formula	symmetry	case	method	remark	result	observed
NaCuAs	P63/mmc	-	PET-MAD-S 1.6 (machine-learned potential)	-	elastic constant C44 13.16 GPa; Poisson's ratio from the Hill-averaged bulk and shear moduli 0.332; polycrystalline P-wave velocity 3.971 km s⁻¹; transverse wave speed c_T in a polycrystalline solid 1.991 km s⁻¹; Debye temperature Θ_D from the average sound velocity 242.8 K	-
monoclinic Ag2Rb2SiGeO6	C2	-	GGA-PBEsol	-	average distance from the Rb site to its first coordination shell 2.856 angstrom	-
trigonal Al2InSb2As	P3m1	-	revPBE+D3(BJ)	-	theoretical smallest valence-to-conduction band gap at the same k-point 0.477 eV	-
monoclinic Mo3WS4Te4	Pm	-3% biaxial strain in the (001) plane	MS2	doubtful	electron effective mass 0.52 m0	-
hexagonal WTaS2Se2	P-6m2	-	optB88-vdW	-	cell volume per atom 20.6 Å³ per atom	-
orthorhombic ordered In0.4Ga0.6As	Imm2	-0.8% biaxial strain in the (001) plane	r²SCAN	-	cell volume per atom 24.7 Å³ per atom	-
zinc-blende InP	F-43m	-	GGA-PBE	-	ρ 4.563 g/cm3; avg. NN distance r_NN 2.583 angstrom; lattice parameter along the a axis 5.965 angstrom; average distance from the In site to its 4 nearest neighbors 2.583 angstrom	density 4.78 g/cm³ (single crystal, 298 K), a = 5.87 Å (300 K)
monoclinic Hf2CN	C2	+2.25% biaxial strain in the (001) plane	PET-OMAD-S (machine-learned potential)	-	cell volume per atom 12.2 Å³ per atom	-
tetragonal WSi2	-	-	GGA-PBEsol	-	lattice parameter along the a axis 3.204 angstrom; unit-cell parameter c 7.819 angstrom; ρ 9.929 g/cm3; avg. NN distance r_NN 2.595 angstrom; minimum distance from Si to its nearest neighbors 2.588 angstrom; longest Si–X distance (X = first-shell neighbor) 2.623 angstrom	a = 3.212, c = 7.88 Å (tetragonal), density 9.86 g/cm³
trigonal zirconium titanium tantalum nitride ZrTiTaN3	P-3m1	P-3m1 order with 0% unlike pairs	PET-MAD-S 1.6 (machine-learned potential)	-	cell volume per atom 10.8 Å³ per atom	-
2H-AlAuO2	P6_3/mmc	-	SevenNet-0 (machine-learned potential)	-	lowest optical phonon frequency at Γ (imaginary shown as negative) 47.54 cm-1	-
orthorhombic strontium palladium oxide Sr2PdO3	Immm	+3.6% biaxial strain in the (001) plane	r²SCAN	-	cell volume per atom 16.0 Å³ per atom	unstrained Sr2PdO3 (Immm): volume 15.05 Å³/atom (diffraction)
1T'-MoTe2	-	-	r2SCAN+rVV10	-	D(E) averaged from about 0.4 eV below to about 0.4 eV above E_F 0.312 states/eV per atom	-
orthorhombic FeCa2PO6	Cmc2_1	-	PBE+U	-	maximum spin magnetic moment on a single atom 4.220 μ_B	-
rhombohedral zinc hafnium oxide ZnHfO3	R3c	-	GGA-PBEsol	-	orientationally averaged effective hole mass (harmonic average) 2.701 m0; polycrystalline shear modulus in the Voigt-Reuss-Hill approximation 79.29 GPa; Young's modulus E in the Hill approximation 208.7 GPa; elastic constant C11 314.9 GPa; elastic constant C12 154.6 GPa	-
trigonal Mo2TiSiC4	P3m1	P3m1 order with 20% unlike pairs	GGA-PBEsol	-	cell volume per atom 12.1 Å³ per atom	-